Calculated properties

Ga5InP6 (P3m1, trigonal) | PBEsol | hole mass (harmonic mean over directions): 0.276 m_e
Ga2CS (P3m1) | LDA | mean electron mass: 0.38 m_e
A15-type V3Ge | LDA | volume: 12.7 Å³/atom; vs measured: volume = 13.61 Å³/atom (diffraction)
ZnScAlO4 (Imma, orthorhombic) | vdW-DF-cx+U | theoretical band gap: 3.72 eV
Hf2Ni2Sn (P4/mbm, tetragonal), uniaxially strained by +1% along [001], zero transverse strain | SevenNet-0 (machine-learned potential) | energy relative to the unstrained cell: 0.888 meV/atom | uniaxial stress, positive in tension: 1.657 GPa
Ta2VCN2 (Amm2, orthorhombic) | LDA | energy of formation: -1.10 eV/atom
BaSrHf2O6 (P4/mmm, tetragonal), +1% [010] uniaxial strain | PBE | mean transverse strain: -0.247 %
LaAlO3 (Imma, orthorhombic), under +3.38% shear between [100] and [010] | PBEsol | theoretical band gap: 3.91 eV; vs measured: unstrained LaAlO3 (perovskite): band gap = 5.6 eV (d-state bandgap)
TaSiC2 (P63mc) | MACE-MPA-0 (machine-learned potential) (remark: without LO-TO splitting) | top optical phonon: 611 cm-1
ZrTiMo2Si4 (Pmm2), +2% uniaxial strain along [001] | r2SCAN | lattice constant a: 3.039 Å | lattice constant b: 7.779 Å | lattice constant c: 5.384 Å | density: 5.784 g/cm³ | mean distance to the nearest neighbour: 2.567 Å | shortest distance from Mo to its first shell of neighbours: 2.492 Å
GeBi2Te4, atomically thin sheet | HSE06@PBE | theoretical smallest direct gap: 0.998 eV
In2GeSiO7 (Pm, monoclinic) | SevenNet-0 (machine-learned potential) | energy of formation: -1.90 eV/atom
Bi6Te5Se (P3m1, trigonal), -1% [1-100] uniaxial strain | LDA (remark: doubtful: the gap is so narrow that the bands may be crossed or inverted) | theoretical smallest direct gap: 0.183 eV
β-LiPb (Pm-3m) | LDA | volume: 20.6 Å³/atom; vs measured: volume = 21.84 Å³/atom (diffraction)
NiSb (P63/mmc, hexagonal), starting from the wurtzite structure | LDA | density of states within about 0.2 eV of the Fermi level: 0.665 states/eV per atom | energy relative to the P63/mmc structure: 374.3 meV/atom
Hf4CrN5 (I4/m, tetragonal), ε_biax = -3% in the (001) plane, all other strains zero | PBEsol (remark: doubtful) | energy relative to the unstrained cell: 50.40 meV/atom
Co2Cu (P4/mmm) | PBEsol | density of states within about 0.2 eV of the Fermi level: 1.455 states/eV per atom | mean Fermi velocity: 2.331 10⁵ m/s | spin polarisation near the Fermi level: -80.04 % | largest spin moment on one atom: 1.765 μB
KLaSnNbO6 (F-43m, cubic), at 2.5 GPa | PBEsol | volume: 12.9 Å³/atom
V2WHf2C5 (R-3m) | MACE-MPA-0 (machine-learned potential) | energy of formation: -0.52 eV/atom
Cu2InGaSe4 (I-4), +1.5% biaxial strain in the (110) plane, other dimensions held | PBE | mean distance to the nearest neighbour: 2.495 Å | shortest distance from Se to its first shell of neighbours: 2.463 Å | longest distance from Se to its first shell of neighbours: 2.668 Å
YTaO4 (P21/c, monoclinic) | AM05 (remark: doubtful: it includes the strain energy of another functional's geometry) | energy of formation: -3.21 eV/atom; vs measured: YTaO4 (M' monoclinic, P2/c): formation enthalpy = -2067 kJ/mol (powder, 298 K, oxide melt solution calorimetry with literature oxide enthalpies)
cubic PbTiO3 (Pm-3m), started as Pm-3m | PBEsol+U | theoretical band gap: 1.98 eV
ThAu2Al2 (P4/nmm), -0.75% biaxial strain in the (110) plane | PET-OMat-S (machine-learned potential) | energy relative to the unstrained cell: 1.211 meV/atom | mean in-plane stress, positive in tension: -1.274 GPa
BaSrTi2O6 (I4mm, tetragonal), ε_biax = +2% in the (100) plane, all other strains zero | rigid-ion Morse (force field) (remark: doubtful) | energy relative to the unstrained cell: 11.84 meV/atom | mean in-plane stress, positive in tension: 7.256 GPa
Al4P2AsSb (Cm, monoclinic), lattice parameters set to Ga4P2AsSb values | PBEsol | shear modulus (Hill average): 38.86 GPa | Young's modulus (Hill average): 99.70 GPa | Poisson's ratio (Hill average): 0.283 | longitudinal speed of sound in a polycrystal: 6.189 km/s | transverse speed of sound in a polycrystal: 3.405 km/s
Na2CuF4 (P21/c, monoclinic) | PBE+D3(BJ) | theoretical band gap: 0.59 eV
Ta2O5 (Cmmm, orthorhombic) | PET-OMAD-S (machine-learned potential) (remark: without LO-TO splitting) | top optical phonon: 828 cm-1
SnGe3 (C2/m, monoclinic) | LDA | density of states within about 0.4 eV of the Fermi level: 0.074 states/eV per atom
H2Mg2SiO5 (Imm2, orthorhombic), biaxially strained by +2% in the (001) plane | MACE-MPA-0+D3(BJ) (machine-learned potential) | volume: 11.9 Å³/atom
marcasite-type FeP2 (Pnnm, orthorhombic), biaxially strained by +1.5% in the (001) plane | PBEsol | volume: 12.6 Å³/atom
CsTiSSe (Pmm2) | PBEsol | net moment: 0.25 μB/atom
MgCl2 (Pnnm) | SevenNet-0 (machine-learned potential) | lowest optical phonon at the zone centre (negative if imaginary): 41.19 cm⁻¹